First-principles data

At the r2SCAN+rVV10 level, HgScF5 in Immm shows a volume of 16.0 Å³ per atom.

According to r2SCAN+rVV10, BaCuTaS4 in P2_1/m, monoclinic has an average Bader charge of Ba of 1.57 e, an average Bader charge of Cu of 0.45 e, an average Bader charge of Ta of 1.98 e and an average Bader charge of S of -1.00 e.

At the r²SCAN level, HfZrSn in P-62m, hexagonal shows a closest Hf–Sn contact distance of 2.80 angstrom and a closest Zr–Sn contact distance of 3.07 angstrom.

According to r2SCAN+rVV10, Ba5SnBi2 in Pnma, orthorhombic has an average electron effective mass of 0.75 m₀.

At the r2SCAN+rVV10 level, BaAu2F12 in P-4m2, tetragonal shows an electron density-of-states effective mass of 2.6 m₀, an effective density of states in the conduction band at 300 K of 1.1e+20 cm⁻³, an energy separation between the two lowest conduction bands of 0.00 eV, a hole eff. mass of 3.9 m₀, a hole DOS effective mass of 11 m₀ and an effective density of states in the valence band at 300 K of 9.6e+20 cm⁻³.

According to r2SCAN+rVV10, Rb2NiP2 in Cmcm, orthorhombic has a heat of formation of -0.56 eV atom⁻¹.

At the r2SCAN+rVV10 level, Sr2BiSbSe5 in Cmc21 shows a Sb quadrupolar coupling constant CQ (absolute value) of 99.6 MHz and a highest NQR transition frequency for Sb of 29.8 MHz.

At the r²SCAN level, FePd5Zn4 in P4/mmm, tetragonal (remark: metallic, and in good metals electrons carry most of the heat) shows a B/G ratio of 3.01, a longitudinal wave speed cL of 4.73 km/s, a speed of sound (transverse waves) of 2.27 km/s, an average elastic wave velocity vm of 2.55 km/s, a θD of 316 K and a minimum lattice thermal conductivity κ_min of 0.89 W m-1 K-1.

According to r²SCAN, ZrFe2CP in Cmcm, orthorhombic has a main component Vzz of the EFG tensor at Zr of 10.9 ×10²¹ V/m², a η of the EFG at Zr of 0.16, a Zr quadrupolar coupling constant CQ (absolute value) of 46.4 MHz, a highest NQR transition frequency for Zr of 13.9 MHz, a main component Vzz of the EFG tensor at Fe of 1.67 ×10²¹ V/m² and a η of the EFG at Fe of 0.90.

According to r²SCAN, FeP3 in Im-3 has a closest Fe–P contact distance of 2.25 angstrom and a distance between nearest phosphorus atoms of 2.25 angstrom.

According to r²SCAN, Ba4Zn in Pm-3m, cubic has an unscreened intraband plasma energy of 2.19 eV, an energy of the lowest plasmon mode of 3.73 eV, an optical transparency window width ΔE above the plasmon of 0.00 eV, a LSPR quality factor −ε′/ε″ (λ = 633 nm) of 0.61, a solar energy absorption of an opaque layer of 42 % and a visible light transmission (VLT) through a 10 nm film of 51 %.

According to r²SCAN, Ca4Cu3Al in Pmm2, orthorhombic has an elastic constant C11 of 44.8 GPa, an elastic constant C12 of 28.1 GPa, an elastic constant C13 of 33.0 GPa, an elastic constant C22 of 65.1 GPa, an elastic constant C23 of 29.8 GPa and an elastic constant C33 of 48.8 GPa.

At the r²SCAN level, Fr2KAmF6 in Fm-3m, cubic shows a main component Vzz of the EFG tensor at F of 0.63 ×10²¹ V/m² and a η of the EFG at F of 0.27.

According to r2SCAN+rVV10, KCaCu2Cl6 in P-1 has a spontaneous magnetization of 0.043 T and a spin polarization of the density of states at the Fermi level of -100 %.

At the r²SCAN level, Ti3Fe2Ga in P4/mmm, tetragonal shows an imaginary part of the interband dielectric function at 3 eV of 19 and an imaginary part of the interband dielectric function at 5 eV of 9.6.

At the r²SCAN level, Ni4Zn in I4/m, tetragonal shows a CIELAB lightness L* of 85, a CIE 1976 a* coordinate of -1, a CIELAB b* of 4 and a C* value in CIELAB color space of 4.

At the r²SCAN level, ErB2C2 in P4/mbm shows a modulus of rigidity (G) of 135 GPa, a Young's modulus E of 327 GPa, a Poisson ratio (ν) of 0.22, a D_calc of 7.14 g/cm^3, a bulk modulus under hydrostatic loading of 168 GPa and a universal elastic anisotropy index of 0.99.

According to r2SCAN+rVV10 shifted to the HSE06 gap, CsInAl2Cl8 in R-3 has a direct absorption onset at α = 1 μm⁻¹ of 5.10 eV, a computed onset–gap separation (E_onset − E_gap) of 0.03 eV, a direct absorption onset at α = 10 μm⁻¹ of 5.47 eV, a direct optical absorption coefficient α at λ = 589 nm of 0.00 per μm and an ideal solar cell efficiency η (thickness L = 0.5 μm, direct absorption) of 0.0 %.

According to r²SCAN, RhPdPt2 in P4/mmm has an average Bader charge of Rh of 0.26 e, an average Bader charge of Pd of 0.10 e and an average Bader charge of Pt of -0.18 e.

At the r²SCAN level, BaMg9Ag3 in C2/m, monoclinic shows a N_5d(EF) of Ba in states/(eV·Ba atom) of 1.65 and a N_4d(EF) of Ag in states/(eV·Ag atom) of 0.035.

At the r²SCAN level, YFe8Al4 in I4/mmm shows a modulus of rigidity (G) of 64.5 GPa, a Young's modulus E of 164 GPa, a Poisson ratio (ν) of 0.27, a D_calc of 5.87 g/cm^3, a bulk modulus under hydrostatic loading of 120 GPa and a universal elastic anisotropy index of 1.2.

According to r²SCAN, Hf12Al3Sn in P4/mmm, tetragonal has a Hf 5d PDOS per atom integrated over occupied states of 3.1, a mean energy of the filled hafnium 5d states measured from the Fermi level of -1.73 eV, an Al 3p PDOS per atom integrated over occupied states of 2.4, a mean energy of the filled aluminum 3p states measured from the Fermi level of -2.64 eV, a Sn 5s PDOS per atom integrated over occupied states of 1.2 and a mean energy of the filled tin 5s states measured from the Fermi level of -8.45 eV.

At the r2SCAN+rVV10 level, hexagonal cesium trichlorocuprate(II) in P6_122, hexagonal shows a modulus of rigidity (G) of 10.6 GPa, a Young's modulus E of 27.0 GPa, a Poisson ratio (ν) of 0.27, a D_calc of 3.81 g/cm^3, a bulk modulus under hydrostatic loading of 19.3 GPa and a universal elastic anisotropy index of 0.62. Experimentally, it has a bulk modulus of 17 GPa (distorted hexagonal perovskite, 300 K, synchrotron powder XRD in diamond anvil cell).

According to r2SCAN+rVV10, SrPdBi2 in P4/nmm, tetragonal has a closest Pd–Bi contact distance of 2.76 angstrom, a distance between nearest bismuth atoms of 3.31 angstrom and a closest Sr–Pd contact distance of 3.42 angstrom.

According to r²SCAN, Zr6AlSn in P4/mmm, tetragonal has a Sn 5p PDOS per atom integrated over occupied states of 3.1 and a mean energy of the filled tin 5p states measured from the Fermi level of -3.02 eV.

At the r2SCAN + spin-orbit coupling level, KHgBrF2 in P2_1/m, monoclinic shows a spin splitting of the valence band of 0.00 meV, a spin-splitting parameter α of the valence band of 0.00 eV Å, a spin splitting of the conduction band of 0.00 meV and a spin-splitting coefficient α for conduction electrons of 0.00 eV Å.

At the r²SCAN level, La4Sb3O4 in Amm2 (remark: metallic, and in good metals electrons carry most of the heat) shows a B/G ratio of 2.08, a longitudinal wave speed cL of 4.32 km/s, a speed of sound (transverse waves) of 2.34 km/s, an average elastic wave velocity vm of 2.61 km/s, a θD of 271 K and a minimum lattice thermal conductivity κ_min of 0.61 W m-1 K-1.

At the r²SCAN level, Na2NbSe3 in P-1, triclinic shows an average volume of sodium atoms by Bader partitioning of 9.3 Å^3, an average volume of niobium atoms by Bader partitioning of 14.4 Å^3 and an average volume of selenium atoms by Bader partitioning of 34.3 Å^3.

At the r²SCAN level, Au5Bi2 in C2/m, monoclinic shows an average volume of gold atoms by Bader partitioning of 20.7 Å^3 and an average volume of bismuth atoms by Bader partitioning of 24.0 Å^3.

At the r²SCAN level, Pd4BiAs in P21/m shows a heat of formation of -0.26 eV atom⁻¹.

According to r²SCAN, Sc2Ga in P6_3/mmc, hexagonal has a bare plasma frequency ωpl of 2.82 eV, an rms Fermi velocity ⟨v_F²⟩^(1/2) of 2.74 ×10⁵ m/s, a ρλ of 18.6 ×10⁻¹⁶ Ω m², a smallest intraband plasma frequency of 2.50 eV, a plasma frequency along the direction where it is highest of 3.37 eV and a ρ × λ (best axis) of 13.6 ×10⁻¹⁶ Ω m².

At the r2SCAN+rVV10 level, La6CBi2N in Fm-3m shows a N_5d(EF) of La in states/(eV·La atom) of 0.94, a N_4f(EF) of La in states/(eV·La atom) of 0.14, a N_2p(EF) of C in states/(eV·C atom) of 0.12, a N_6s(EF) of Bi in states/(eV·Bi atom) of 0.017, a N_6p(EF) of Bi in states/(eV·Bi atom) of 0.14 and a N_2p(EF) of N in states/(eV·N atom) of 0.098.